How well do first-principles methods describe C4H10Cl2N10Zn (C2/c)?

Volume: calculated: r2SCAN+D3(BJ) 10.69 Å³/atom; PET-MAD-S 1.6+D3(BJ) (machine-learned potential) 10.73 Å³/atom; r2SCAN+rVV10 10.58 Å³/atom; HSE06+D3 11.03 Å³/atom; rVV10 10.8 Å³/atom | expt.: 11.06 Å³/atom (120 K, diffraction)